{"compound": "ScRb₃F₆", "space_group": "Fm3̄m, #225", "method": "DD-PBE0", "calculated smallest direct gap [eV]": 11.52, "median energy of the optical transitions [eV]": 21.52}
{"compound": "Ti₅S₂Se₈", "space_group": "C2/m, #12", "method": "r2SCAN+rVV10", "calculated band gap [eV]": 0.00}
{"compound": "ZrHf₃C₂", "space_group": "Pm, #6", "system": "uniaxially strained by +1% along [010]", "method": "DFT-PBEsol", "density of states within about 0.2 eV of the Fermi level [states/eV per atom]": 0.532, "energy relative to the unstrained cell [meV/atom]": 1.222, "uniaxial stress, positive in tension [GPa]": 2.536}
{"compound": "CH₄N₂O", "space_group": "P2₁2₁2, #18", "method": "rVV10", "remark": "without LO-TO splitting", "top optical phonon [cm⁻¹]": 3476}
{"compound": "ZrSn₂S₆", "system": "two-dimensional (2D) nanosheet", "method": "DFT-PBEsol", "remark": "without LO-TO splitting", "top optical phonon [cm⁻¹]": 349}
{"compound": "RhThAs", "space_group": "F4̄3m, #216", "method": "DFT (r2SCAN)", "volume [Å³ per atom]": 22.8}
{"compound": "Cu₃Co", "space_group": "I4/mmm, #139", "method": "HISS", "calculated band gap [eV]": 0.00}
{"compound": "delta-WC", "method": "DFT (r2SCAN)", "bulk modulus [GPa]": 404, "lab value": "bulk modulus = 384 GPa (multi-anvil XRD equation of state)"}
{"compound": "Na₂K₃Br₅", "space_group": "I4/mmm, #139", "system": "at the lattice parameters of K₃In₂Br₅", "method": "GW (G0W0@r2SCAN)", "calculated band gap [eV]": 6.42}
{"compound": "PdMg₂Ba", "space_group": "Cmcm, #63", "method": "DFT (r2SCAN)", "energy of formation [eV per atom]": -0.44}
{"compound": "C₃Br₆", "space_group": "P1̄, #2", "method": "rVV10", "mean electron mass [electron masses]": 1.60}
{"compound": "MoAu7", "space_group": "P-6m2", "method": "DFT (r2SCAN)", "remark": "without LO-TO splitting", "top optical phonon [cm⁻¹]": 175}
{"compound": "ScNaSSe", "space_group": "R3m, #160", "method": "DFT (r2SCAN)", "hole mass (harmonic mean over directions) [m_e]": 0.471}
{"compound": "Ru₄Ti₃Sb", "space_group": "R3̄m, #166", "method": "BEEF-vdW", "density of states within about 0.2 eV of the Fermi level [states/eV per atom]": 0.811}
{"compound": "C₂H₆Cu", "space_group": "P2₁/c, #14", "method": "r2SCAN+D3(BJ)", "volume [Å³ per atom]": 7.7}
{"compound": "Mg₂PN₃", "space_group": "Cmc2₁, #36", "method": "PET-MAD-S 1.6 (machine-learned potential)", "bulk modulus [GPa]": 153}
{"compound": "Ni₂PdB", "space_group": "Cmcm, #63", "system": "ε_biax = +1% in the (001) plane, all other strains zero", "method": "SCAN", "density of states within about 0.2 eV of the Fermi level [states/eV per atom]": 0.618}
{"compound": "Pt₂SnS₂Se₄", "space_group": "P3m1, #156", "method": "hybrid DFT (HSE06)", "remark": "doubtful", "calculated smallest direct gap [eV]": 1.462}
{"compound": "SnTaMoS6", "space_group": "P3m1", "method": "DFT (LDA)", "calculated band gap [eV]": 0.00}
{"compound": "In2PAs", "space_group": "P3m1", "method": "DFT-PBEsol", "energy of formation [eV per atom]": 0.01}
{"compound": "VW₃Se₈", "space_group": "P6̄m2, #187", "system": "-0.8% biaxial strain parallel to (101̄0)", "method": "MS0", "largest spin moment on one atom [μB]": 1.116}
{"compound": "Al₂Ni₈P", "space_group": "Immm, #71", "method": "DFT-PBEsol", "density of states within about 0.4 eV of the Fermi level [states/eV per atom]": 0.726}
{"compound": "Pb₃Hg₂SSe₄", "space_group": "R3m, #160", "method": "DFT (r2SCAN)", "energy of formation [eV per atom]": -0.35}
{"compound": "InZr₄Lu", "space_group": "Cmmm, #65", "method": "DFT-PBEsol", "bulk modulus [GPa]": 83}
{"compound": "Al₃MgSr", "space_group": "I4̄m2, #119", "method": "SevenNet-0 (machine-learned potential)", "elastic constant C44 [GPa]": 18.30, "Poisson's ratio (Hill average)": 0.339, "longitudinal speed of sound in a polycrystal [km/s]": 4.809, "transverse speed of sound in a polycrystal [km/s]": 2.373, "elastic Debye temperature [K]": 275.8}
{"compound": "Cu2NiSn", "space_group": "P4/mmm", "method": "rev-vdW-DF2", "density of states within about 0.2 eV of the Fermi level [states/eV per atom]": 0.441, "mean Fermi velocity [10⁵ m/s]": 7.062}
{"compound": "W₂Al₂O₇", "space_group": "C2/m, #12", "method": "DFT (r2SCAN)", "energy of formation [eV per atom]": -2.13}
{"compound": "LaPtSn2Si", "space_group": "I4mm", "method": "PET-OMat-S (machine-learned potential)", "remark": "without LO-TO splitting", "top optical phonon [cm⁻¹]": 371}
{"compound": "UCsO₃Br", "space_group": "P2₁/m, #11", "system": "uniaxially strained by +1% along [010]", "method": "DD-r2SCANH", "calculated band gap [eV]": 4.95}
{"compound": "alpha-ThSi2-type LaSi₂", "method": "MS-B86bl", "density of states within about 0.4 eV of the Fermi level [states/eV per atom]": 0.514}
{"compound": "LuMg₅", "space_group": "P4/mmm, #123", "method": "WC", "density of states within about 0.2 eV of the Fermi level [states/eV per atom]": 0.493}
{"compound": "ZnInGaSe3Te", "space_group": "P1", "system": "+1.2% uniaxial strain along [100]", "method": "DFT (r2SCAN)", "volume [Å³ per atom]": 27.9}